Crystal, Space group, Case, measured, Theory, Result
potassium sodium niobium selenide (K2NaNbSe4), -, "film with its surfaces parallel to the (100) planes, ~12 Å thick, indexed on the ordered crystal's axes, outermost Se replaced by S", -, HISS+SOC, calculated smallest direct gap 2.903 eV
RaCa2Sb2, P-3m1, "(11-20) surface, 10.3 Å film", -, DFT-HSE06, calculated smallest direct gap 1.755 eV
FeOCl-type zirconium nitride chloride, -, "nanosheet, N = 2 layers", "bulk ZrNCl (R-3m): smallest direct gap 3.4 eV (at an unstated temperature, by optical absorption)", r²SCAN+D3(BJ), calculated smallest direct gap 2.254 eV
copper indium sulfide (CuInS2), "Pna21, No. 33", "(010) facet, t_film = 15.5 Å", "bulk CuInS2 (chalcopyrite, I-42d): band gap 1.55 eV (single crystal, 4.2 K, photoluminescence)", DFT (LDA), calculated smallest direct gap 0.488 eV
lanthanum cobalt nitride (LaCoN3), "C2/m, No. 12", -, -, DFT-HSE06, calculated smallest direct gap 1.829 eV
B4P2AsSb, "R3m, No. 160", "(11-20) facet, t_film = 6.7 Å", -, HISS, calculated smallest direct gap 1.756 eV
lithium rhodium sulfide (LiRhS2), "P-3m1, No. 164", -, -, SCAN, calculated smallest direct gap 1.465 eV
barium tin fluoride (Ba4SnF10), "I4/m, No. 87", -, -, DFT-PBEsol, calculated smallest direct gap 4.815 eV
ordered ZnS0.2Te0.8, "Imm2, No. 44", -, -, DFT-HSE06, calculated smallest direct gap 1.894 eV
yttrium copper sulfide (YCuS2), "P3m1, No. 156", -, -, GW (G₀W₀@PBE), calculated smallest direct gap 2.602 eV
ScAl5N6, P31m, "(10-10) surface, 4.8 Å film", -, r²SCAN+D3(BJ), calculated smallest direct gap 2.720 eV
KRhSe2, P-3m1, "(11-20) surface, 9.6 Å film", -, DFT-HSE06, calculated smallest direct gap 1.070 eV
tellurium (Te), "P212121, No. 19", "(010) facet, t_film = 8.5 Å", bulk Te (P3121): band gap 0.34 eV (direct), DFT-HSE06, calculated smallest direct gap 0.988 eV
aluminum bismuth selenide (AlBiSe), "P21/m, No. 11", "nanosheet, N = 2 layers", -, HSE06+D3, calculated smallest direct gap 1.607 eV
lanthanum tungsten nitride (La2WN4), "Fddd, No. 70", -, -, DFT-r2SCAN, calculated smallest direct gap 1.986 eV
Pb5SSe2Te2, C2/m, "(010) surface, 6.6 Å film", -, HSEsol, calculated smallest direct gap 0.274 eV
MgGa2Te4, I-42m, "(101) surface, 10.7 Å film", -, HISS, calculated smallest direct gap 2.237 eV
BaMgAsF, "P4/nmm, No. 129", "(100) facet, t_film = 8.7 Å", -, DFT-HSE06, calculated smallest direct gap 1.974 eV
Li2YO6I, R-3, -, -, HISS, calculated smallest direct gap 6.228 eV
BaSr2CaSb2O, "I4mm, No. 107", "(100) facet, t_film = 4.9 Å", -, DFT-HSE06, calculated smallest direct gap 1.211 eV
uranium bismuth oxide (UBi2O6), "P-3m1, No. 164", "(11-20) facet, t_film = 7.8 Å", -, DFT-HSE06, calculated smallest direct gap 2.849 eV
InGeTe3, "P-31m, No. 162", -, -, DFT-r2SCAN, calculated smallest direct gap 1.012 eV
ordered Cd0.5Zn0.5S0.5Se0.5, "Pmn21, No. 31", "(100) facet, t_film = 6.1 Å", "Cd0.5Zn0.5S0.5Se0.5 (wurtzite, P63mc): band gap 2.45 eV (film, 300 K, optical transmission)", HISS, calculated smallest direct gap 3.444 eV
potassium sodium palladium selenide (KNaPdSe2), "Cmc21, No. 36", "(110) facet, t_film = 3.6 Å", -, WC, calculated smallest direct gap 0.978 eV
thallium cadmium indium bromide (TlCdInBr6), -, "film with its surfaces parallel to the (11-20) planes, ca. 10 Å thick, outermost bromine exchanged for chlorine", -, HISS+SOC, calculated smallest direct gap 4.377 eV
YWN3, Ama2, "(100) surface, 7.5 Å film", -, HSEsol, calculated smallest direct gap 3.406 eV
titanium orthosilicate (TiSiO4), "P63mc, No. 186", "(10-10) facet, t_film = 4.8 Å", -, DFT-PBEsol, calculated smallest direct gap 1.009 eV
Fr2VOF5, "I4mm, No. 107", "(100) facet, t_film = 12.7 Å", -, DFT-HSE06, calculated smallest direct gap 4.735 eV
BaAgBiTe3, P21/m, "(010) surface, 9.0 Å film", -, HISS, calculated smallest direct gap 1.865 eV
Pb4O2SBr2, "C2/m, No. 12", "nanosheet, 1 monolayer", -, HSE12+SOC, calculated smallest direct gap 2.674 eV; hole mass (harmonic mean over directions) 0.532 m_e
lead tin sulfide (Pb5SnS6), "C2/m, No. 12", -, -, vdW-DF3-opt1, calculated smallest direct gap 0.182 eV
BiGaTeO6, "P312, No. 149", "(11-20) facet, t_film = 7.8 Å", "bulk BiGaTeO6 (P312): band gap 3.49 eV (298 K, UV-vis diffuse reflectance)", DFT-r2SCAN, calculated smallest direct gap 2.498 eV